Simulation summary

Mo2N [P63/mmc] | r2SCAN | volume: 12 Å³ per atom [measured: Mo2N (I41/amd): volume 11.76 Å³/atom (diffraction)]
TiGaSi [Cmcm] | LDA | density of states within about 0.2 eV of the Fermi level: 0.504 states/eV per atom